Simulation summary

tetragonal TiPbLi2O4 (space group No. 119)
functional: GGA-PBE
energy of formation: -2.00 eV per atom

D0a Ni3Mo, under +2.25% shear between [010] and [001]
functional: RPBE
density of states within about 0.2 eV of the Fermi level: 0.863 states/eV per atom
energy relative to the unstrained cell: 1.792 meV/atom
shear stress: 2.019 GPa

hexagonal RuFe7 (space group No. 187)
functional: rev-vdW-DF2
energy of formation: 0.02 eV per atom

K4HgP2 (space group R-3m)
functional: GGA-PBE
volume: 36.7 Å³ per atom
expt.: volume = 35.78 Å³/atom (diffraction)

tetragonal Al2Cu2Li (space group No. 129)
functional: GGA-PBEsol
remark: doubtful
density of states within about 0.2 eV of the Fermi level: 0.401 states/eV per atom

rhombohedral ZrNCl (zirconium nitride chloride) (space group No. 166), biaxially strained by -3% in the (0001) plane
functional: r²SCAN+D3(BJ)
hole mass (harmonic mean over directions): 0.815 m_e
energy relative to the unstrained cell: 26.78 meV/atom
mean in-plane stress, positive in tension: -8.562 GPa

monoclinic YLiO2, biaxially strained by +1.2% in the (001) plane
functional: HSE06@PBE
calculated smallest direct gap: 5.661 eV

L11 CuPt (space group No. 166), +2% [0001] uniaxial strain, lateral dimensions fixed
functional: LDA
density of states within about 0.2 eV of the Fermi level: 0.394 states/eV per atom
mean Fermi velocity: 7.983 10⁵ m/s
energy relative to the unstrained cell: 6.290 meV/atom
uniaxial stress, positive in tension: 7.413 GPa

orthorhombic ordered TlGaSe1.5Te0.25S0.25 (space group No. 38)
functional: GGA-PBEsol
hole mass (harmonic mean over directions): 0.700 m_e

MgZrRuIn (space group P4mm)
functional: PET-MAD-S 1.6 (machine-learned potential)
energy of formation: -0.37 eV per atom

trigonal Zr2HfCN2 (space group No. 156), pressure: 4 GPa
functional: LDA
density of states at the Fermi level: 0.313 states/eV per atom

tetragonal SbTe4 (space group No. 124)
functional: GGA-PBE
remark: doubtful
density of states within about 0.2 eV of the Fermi level: 0.351 states/eV per atom